First-principles data

Ti<sub>2</sub>Fe<sub>3</sub>P<sub>2</sub> [R3m, no. 160] / PBEsol / E<sub>f</sub>: -0.84 eV per atom
ordered ZnS<sub>0.4</sub>Se<sub>0.4</sub>Te<sub>0.2</sub> [R3m, no. 160] / r2SCAN+D3(BJ) / harmonic average of the effective mass of holes over crystal directions: 0.322 m₀
In3AlPAs3 [R3m], +1.5% uniaxial strain along [1-100] / r²SCAN / calculated VBM–CBM gap: 0.66 eV
ordered Mg<sub>0.25</sub>Cd<sub>0.75</sub>S<sub>0.75</sub>Se<sub>0.25</sub> [Cm, no. 8] / PBEsol (remark: doubtful) / mean high-frequency relative permittivity: 5.960 / long-wavelength refractive index n<sub>∞</sub> averaged over polarisation directions: 2.441
Zn<sub>4</sub>PbGeO<sub>8</sub> [F-43m, no. 216] / HSE06 / calculated VBM–CBM gap: 1.81 eV
LiYSSe [R3m, no. 160] / PBEsol / volume: 20.9 Å³/atom
magnesium oxide [P3m1, no. 156], fixed ZnO cell / r²SCAN (remark: without LO-TO splitting) / highest Γ-point phonon frequency: 689 cm-1 [observed: unstrained MgO (rocksalt, Fm-3m): highest zone-centre phonon 396.5 cm⁻¹ (single crystal, 295 K, infrared reflectance)]
La<sub>2</sub>Y<sub>2</sub>GePTe<sub>2</sub> [P2/m, no. 10] / r2SCAN+D3(BJ)+SOC / E<sub>f</sub>: -1.66 eV per atom
YZr<sub>2</sub>Rh<sub>3</sub> [P4/mmm, no. 123] / r2SCAN+SOC / volume: 18.6 Å³/atom
TiRhAg<sub>2</sub> [I4/mmm, no. 139], at 1.5 GPa / LDA / density of states within about 0.2 eV of the Fermi energy: 0.410 states/eV per atom / average band velocity magnitude at E<sub>F</sub>: 4.144 10⁵ m/s
Sc<sub>2</sub>MnNbO<sub>7</sub> [Cm, no. 8] / HSE06 / E<sub>f</sub>: -2.98 eV per atom
Zr4PdZn [P4/mmm] / r²SCAN / ρ: 7.375 g/cm3 / average nearest-neighbor distance: 2.906 angstrom / unit cell dimension a: 3.318 angstrom / c-axis length: 10.98 angstrom / Zn-site bond length averaged over the 12 nearest neighbours: 3.044 angstrom
ordered Rb<sub>0.5</sub>Li<sub>0.5</sub>NaSe<sub>0.5</sub>S<sub>0.5</sub> [Imm2, no. 44] / r²SCAN / calculated VBM–CBM gap: 2.44 eV
Cu<sub>2</sub>HgGeS<sub>2</sub>Se<sub>2</sub> [C2, no. 5] / LDA / E<sub>f</sub>: -0.33 eV per atom
Zr3AlC2N2 [P3m1] / PBEsol / ρ: 5.351 g/cm3 / average nearest-neighbor distance: 2.128 angstrom / unit cell dimension a: 3.751 angstrom / c-axis length: 8.982 angstrom / Zr-site bond length averaged over the 4 nearest neighbours: 2.184 angstrom
MoPd<sub>4</sub> [R-3m, no. 166], -0.75% biaxial strain parallel to (0001) / SevenNet-0 (machine-learned potential) / minimum optical phonon frequency ω<sub>min</sub> at the Γ point (imaginary modes negative): 47.67 cm-1
Ba<sub>3</sub>Mg<sub>2</sub>Cu<sub>2</sub>As<sub>4</sub> [P-3m1, no. 164] / HSE06 / calculated VBM–CBM gap: 0.90 eV
K<sub>4</sub>CdP<sub>2</sub> [R-3m, no. 166], fixed K<sub>4</sub>CdAs<sub>2</sub> cell / LDA / calculated lowest direct bandgap: 0.828 eV
LuInW2O8 [P-3m1] / r²SCAN / E<sub>f</sub>: -2.47 eV per atom
sodium zirconate [Cmmm, no. 65] / LDA / average electron effective mass: 0.69 m₀
ordered AlP<sub>0.2</sub>As<sub>0.2</sub>Sb<sub>0.6</sub> [Imm2, no. 44] / r²SCAN (remark: without LO-TO splitting) / highest Γ-point phonon frequency: 395 cm-1
SnGe<sub>4</sub>Si [Imm2, no. 44], at 3 GPa / r²SCAN / unit cell dimension a: 4.027 angstrom / b lattice parameter: 4.038 angstrom / c-axis length: 17.18 angstrom / ρ: 5.197 g/cm3 / average nearest-neighbor distance: 2.446 angstrom
Sr<sub>4</sub>S<sub>3</sub>O [C2/m, no. 12] / r2SCAN+rVV10 / volume: 24.5 Å³/atom
ordered Cs<sub>0.5</sub>Na<sub>0.5</sub>MgBi [P4mm, no. 99] / PBEsol / E<sub>f</sub>: -0.44 eV per atom